First-principles data

We ran r2SCAN+rVV10 on Ag<sub>16</sub>IrSe<sub>8</sub>Sn<sub>7</sub>Te<sub>16</sub> [Pm, monoclinic] and found that its density is 6.18 g/cm³, its energy above competing phases is 103 meV/atom, its cohesive energy is 3.12 eV/atom and its states at Fermi level is 0.16 per eV per atom.

When Ni<sub>2</sub>PrSi<sub>2</sub> [I4/mmm, tetragonal] is calculated with DFT-r2SCAN, the volume is 15.8 Å³ per atom. Measurements on it find a volume of 15.72 Å³/atom (diffraction).

When AsCaSc [I4/mmm, tetragonal] is calculated with DFT-PBEsol, the volume is 23.0 Å³ per atom.

We ran HSEsol on Cd<sub>8</sub>Mg<sub>15</sub>Se<sub>16</sub>Te<sub>8</sub>Zn [P1, triclinic] and found that its calculated band gap is 2.68 eV.

We ran DFT-r2SCAN on AcSnO [P4/nmm] and found that its calculated band gap is 0.00 eV.

We ran r2SCAN+rVV10 on magnesium dichloride [Im-3m, cubic] and found that its bulk modulus is 6 GPa.

We ran r2SCAN+U on Bi<sub>2</sub>MnO<sub>6</sub>Sc [C2/c, monoclinic] and found that its formation energy is -2.15 eV per atom.

When Ir<sub>5</sub>Mo [Cmmm, orthorhombic] is calculated with DFT-r2SCAN, the bulk modulus is 361 GPa.

When a (40-3)-oriented In<sub>2</sub>Mg<sub>2</sub>Te<sub>5</sub> surface [C2, monoclinic] is calculated with DFT-r2SCAN, the surface energy is 0.34 J/m².

When As<sub>4</sub>Ba<sub>3</sub> [Fdd2, orthorhombic] is calculated with DFT-HSE06, the calculated band gap is 1.01 eV.

When La5Ga2Sb2 [Cmce] is calculated with DFT-r2SCAN, the bulk modulus is 50 GPa.

When BiLa<sub>3</sub>O [Pm-3m, cubic] is calculated with r2SCAN+rVV10, the formation energy is -1.71 eV per atom.

We ran DFT-r2SCAN on a (114)-oriented Mn<sub>3</sub>NbPd<sub>12</sub> surface [P4/mmm, tetragonal] and found that its adsorption energy of CH3 by r2SCAN is 0.78 eV.

When GdCoGe2 [Cmcm] is calculated with DFT-r2SCAN, the shear modulus is 49 GPa and the Young's modulus is 128 GPa.

When beta-lead(IV) oxide is calculated with r2SCAN+U+rVV10, the volume is 13.9 Å³ per atom. As measured, it has a volume of 13.88 Å³/atom (diffraction).

We ran DFT-HSE06 on Zn7TiTa8O28 [P1] and found that its calculated band gap is 0.22 eV.

When CoGdSi [P4/nmm, tetragonal] is calculated with DFT-r2SCAN, the density is 7.71 g/cm³, the energy above competing phases is -36 meV/atom, the cohesive energy is 5.14 eV/atom and the states at Fermi level is 0.53 per eV per atom.

We ran DFT-r2SCAN on a (201)-oriented L10 IrMn surface and found that its surface energy is 2.62 J/m².

When Au<sub>2</sub>Ca<sub>5</sub>Sb [I4/mcm, tetragonal] is calculated with r2SCAN+rVV10, the shear modulus is 20 GPa and the Young's modulus is 53 GPa.

When Ni<sub>5</sub>Ta [Cmmm, orthorhombic] is calculated with RPA on RPBE's orbitals, for r2SCAN's lowest face, the surface energy by the RPA is 2.46 J/m².

We ran DFT-HSE06 on a neutral oxygen vacancy in AgBO<sub>4</sub>Zn<sub>2</sub> [I-42m, tetragonal] (O-rich chemical potentials) and found that its formation energy is 3.49 eV.

We ran DFT-HSE06 on Al<sub>10</sub>MgO<sub>16</sub> [R3m, rhombohedral] and found that its calculated band gap is 6.62 eV.

We ran HSEsol on RbGe26Te27 [Fm-3m] (no spin) and found that its volume is 26.2 Å³ per atom.

We ran DFT-r2SCAN on Ba2Ca3Al5Si5 [P-6m2] and found that its density is 3.05 g/cm³, its energy above competing phases is -1 meV/atom, its cohesive energy is 3.90 eV/atom and its states at Fermi level is 0.39 per eV per atom.

When rubidium magnesium phosphate [Pnma, orthorhombic] is calculated with DFT-HSE06, the calculated band gap is 6.00 eV.

We ran DFT-r2SCAN on Be<sub>2</sub>InZr<sub>2</sub> [P-3m1, trigonal] and found that its calculated band gap is 0.00 eV.

When CuGdKO<sub>3</sub> [C2/m, monoclinic] is calculated with r2SCAN+U+rVV10, the density is 6.01 g/cm³ and the energy above competing phases is -18 meV/atom.

We ran DFT-r2SCAN on Ca<sub>2</sub>Ge<sub>3</sub>Ni<sub>4</sub>P [P4mm, tetragonal] and found that its volume is 15.8 Å³ per atom.

We ran DFT-r2SCAN on Nb4VSi3 [I4/mcm] and found that its mean surface energy of the equilibrium shape is 2.56 J/m², its share of the equilibrium shape on its main form of face is 46 %, its flatness of the equilibrium shape is 1.01, its elongation of the equilibrium shape is 1, its sphericity of the equilibrium shape is 0.97 and its formation energy of a 5 nm particle is -0.431 eV per atom.

We ran DFT-r2SCAN on a (010)-oriented BPd<sub>5</sub> surface [P2<sub>1</sub>/c, monoclinic] (remark: on (010), next to Pd) and found that its barrier to splitting adsorbed H2O in r2SCAN is 1.07 eV, its barrier to splitting gaseous H2O in r2SCAN is 0.53 eV, its energy of H2O's fragments side by side in r2SCAN is 0.10 eV and its transition-state energy for splitting H2O in r2SCAN is 0.531 eV.

We ran DFT-r2SCAN on Cs2SbF5 [Cmcm] and found that its electronic permittivity by r2SCAN is 2.49.

When interstitial B in ScZr3N4 [Pm-3m] is calculated with DFT-r2SCAN, the change of the cell's net moment with one B atom added is 0.00 μB.